r²SCAN gives LiCu2F6 (C2) a maximum atomic magnetic moment μ_max of 1.08 μ_B and a magnetization of 0.00 T.

r²SCAN+rVV10 predicts that Cs2NaCrCl6 (Fm-3m) has a maximum atomic magnetic moment μ_max of 2.70 μ_B, a magnetization of 0.00 T and a FM stabilisation energy against the most favourable competing order of -1 meV per magnetic atom.

r²SCAN predicts that Ba3SrCuO5 (Pmmn) has a maximum atomic magnetic moment μ_max of 0.43 μ_B, a magnetization of 0.00 T and a FM stabilisation energy against the most favourable competing order of -58 meV per magnetic atom.

GGA-PBE predicts that FeIr (Pm-3m) has a maximum atomic magnetic moment μ_max of 3.02 μ_B, a magnetization of 0.00 T, an abs(P(EF)) of 0.0 % and a FM stabilisation energy against the most favourable competing order of -220 meV per magnetic atom.

As measured, CrF3 (rhombohedral VF3 type, R-3c) has an ordered moment of 3 μB (for Cr, neutron diffraction). r²SCAN+U predicts that CrF3 (R-3) has a maximum atomic magnetic moment μ_max of 2.43 μ_B, a magnetization of 0.67 T and a FM stabilisation energy against the most favourable competing order of 0.0 meV per magnetic atom.

r²SCAN gives Ce2Re3Si5 (P4/mnc) a maximum atomic magnetic moment μ_max of 0.47 μ_B, a magnetization of 0.00 T, an abs(P(EF)) of 0.0 % and a FM stabilisation energy against the most favourable competing order of -6 meV per magnetic atom.

r²SCAN+U predicts that Na2MoF6 (P-31m) (remark: the magnetic order is undecided) has a maximum atomic magnetic moment μ_max of 1.13 μ_B, a magnetization of 0.19 T and a FM stabilisation energy against the most favourable competing order of 0.0 meV per magnetic atom.

r²SCAN predicts that Sr2LaOsO6 (Pc) has a maximum atomic magnetic moment μ_max of 1.39 μ_B, a magnetization of 0.00 T and a FM stabilisation energy against the most favourable competing order of -14.5 meV per magnetic atom.

GGA-PBE predicts that KV2O4 (C2/m) has a maximum atomic magnetic moment μ_max of 1.12 μ_B, a magnetization of 0.37 T, an abs(P(EF)) of 100 % and a FM stabilisation energy against the most favourable competing order of 0.0 meV per magnetic atom.

r²SCAN gives PdVTe (I-4m2) a maximum atomic magnetic moment μ_max of 2.55 μ_B, a magnetization of 0.00 T, an abs(P(EF)) of 0.0 % and a FM stabilisation energy against the most favourable competing order of -42 meV per magnetic atom.

r²SCAN gives Y5Fe2Te2 (Cmcm) a maximum atomic magnetic moment μ_max of 2.37 μ_B, a magnetization of 0.00 T, an abs(P(EF)) of 0.0 % and a FM stabilisation energy against the most favourable competing order of -11 meV per magnetic atom.

r²SCAN+rVV10 predicts that AcBiFe2O6 (Pmc21) has a maximum atomic magnetic moment μ_max of 3.72 μ_B, a magnetization of 0.00 T and a FM stabilisation energy against the most favourable competing order of -315 meV per magnetic atom.

r²SCAN+rVV10 predicts that Mn5P2Se2 (P-3m1) has a maximum atomic magnetic moment μ_max of 4.33 μ_B, a magnetization of 0.00 T and a FM stabilisation energy against the most favourable competing order of -259 meV per magnetic atom.

r²SCAN gives GdTiSi (P4/nmm) a maximum atomic magnetic moment μ_max of 7.30 μ_B, a magnetization of 1.62 T, an abs(P(EF)) of 31 % and a FM stabilisation energy against the most favourable competing order of 1 meV per magnetic atom.

r²SCAN gives TiPtAl (P63/mmc) a maximum atomic magnetic moment μ_max of 0.45 μ_B, a magnetization of 0.00 T, an abs(P(EF)) of 0.0 % and a FM stabilisation energy against the most favourable competing order of -6 meV per magnetic atom.

r²SCAN predicts that KFeGeO4 (P63) has a maximum atomic magnetic moment μ_max of 3.68 μ_B, a magnetization of 0.00 T and a FM stabilisation energy against the most favourable competing order of -19 meV per magnetic atom.

r²SCAN+U+rVV10 predicts that Be3Cr2F12 (R-3) has a maximum atomic magnetic moment μ_max of 2.39 μ_B, a magnetization of 0.21 T and a FM stabilisation energy against the most favourable competing order of -1 meV per magnetic atom.

r²SCAN predicts that ZnMn3O4 (P21) has a maximum atomic magnetic moment μ_max of 3.94 μ_B, a magnetization of 0.00 T and a FM stabilisation energy against the most favourable competing order of -162 meV per magnetic atom.

r²SCANh predicts that Eu2CoSi2O7 (P-421m) has a maximum atomic magnetic moment μ_max of 6.80 μ_B, a magnetization of 0.78 T and a FM stabilisation energy against the most favourable competing order of -13 meV per magnetic atom.

r²SCAN predicts that Ag2TcF6 (P42/mnm) (remark: the magnetic order is undecided) has a maximum atomic magnetic moment μ_max of 1.73 μ_B, a magnetization of 0.24 T and a FM stabilisation energy against the most favourable competing order of 0.0 meV per magnetic atom.

r²SCAN gives VNi2Si2 (Immm) a maximum atomic magnetic moment μ_max of 1.75 μ_B, a magnetization of 0.00 T, an abs(P(EF)) of 0.0 % and a FM stabilisation energy against the most favourable competing order of -5 meV per magnetic atom.

GGA-PBE predicts that Na3GdCl6 (R-3) has a maximum atomic magnetic moment μ_max of 6.88 μ_B, a magnetization of 0.29 T and a FM stabilisation energy against the most favourable competing order of 0.0 meV per magnetic atom.

r²SCAN gives LaPtSn (F-43m) a maximum atomic magnetic moment μ_max of 0.15 μ_B, a magnetization of 0.11 T, an abs(P(EF)) of 70 % and a FM stabilisation energy against the most favourable competing order of 9.8 meV per magnetic atom.

r²SCAN+U+rVV10 predicts that ZrTi2Cl6 (C2/m) has a maximum atomic magnetic moment μ_max of 1.50 μ_B and a magnetization of 0.00 T.

r²SCAN+rVV10 gives LiRuO3 (R3c) a maximum atomic magnetic moment μ_max of 1.26 μ_B, a magnetization of 0.00 T and a FM stabilisation energy against the most favourable competing order of -224 meV per magnetic atom.

r²SCAN gives Ca2Fe3NiAs4 (Ibam) a maximum atomic magnetic moment μ_max of 2.78 μ_B, a magnetization of 0.00 T, an abs(P(EF)) of 0.0 % and a FM stabilisation energy against the most favourable competing order of -150 meV per magnetic atom.

r²SCAN gives CaOs2O6 (P-31m) a maximum atomic magnetic moment μ_max of 1.43 μ_B and a magnetization of 0.60 T.

Experiment gives FeVO4 (P-1) an ordered moment of 4.51 μB (for Fe, the largest of three sites, along the ellipse's major axis, at 2 K, by neutron diffraction). PBE+U gives FeVO4 (Cmcm) a maximum atomic magnetic moment μ_max of 3.89 μ_B, a magnetization of 0.00 T and a FM stabilisation energy against the most favourable competing order of -41 meV per magnetic atom.

r²SCAN gives GdPtSi (I41md) a maximum atomic magnetic moment μ_max of 7.09 μ_B, a magnetization of 0.00 T, an abs(P(EF)) of 0.0 % and a FM stabilisation energy against the most favourable competing order of -1 meV per magnetic atom.

r²SCAN gives Sc2Fe2C3 (C2/m) a maximum atomic magnetic moment μ_max of 1.52 μ_B, a magnetization of 0.00 T, an abs(P(EF)) of 0.0 % and a FM stabilisation energy against the most favourable competing order of -65 meV per magnetic atom.

r²SCAN+rVV10 gives MnTlP (P4/nmm) a maximum atomic magnetic moment μ_max of 3.58 μ_B, a magnetization of 0.00 T, an abs(P(EF)) of 0.0 % and a FM stabilisation energy against the most favourable competing order of -310 meV per magnetic atom.

r²SCAN predicts that Na3V2O5 (P-1) has a maximum atomic magnetic moment μ_max of 1.15 μ_B, a magnetization of 0.33 T, an abs(P(EF)) of 100 % and a FM stabilisation energy against the most favourable competing order of 3 meV per magnetic atom.